Cs2PdF6 [Fm-3m]
functional: r2SCAN+rVV10
average volume per atom: 19.4 Å^3/atom
measured: volume = 20.25 Å³/atom (diffraction)

LuMg2 [I4/mmm]
functional: DFT (r2SCAN)
average volume per atom: 24.6 Å^3/atom

Ba2P7I [P21/m]
functional: r2SCAN+rVV10
average volume per atom: 26.5 Å^3/atom

Rh2SnGe [P21/c]
functional: DFT (r2SCAN)
average volume per atom: 16.9 Å^3/atom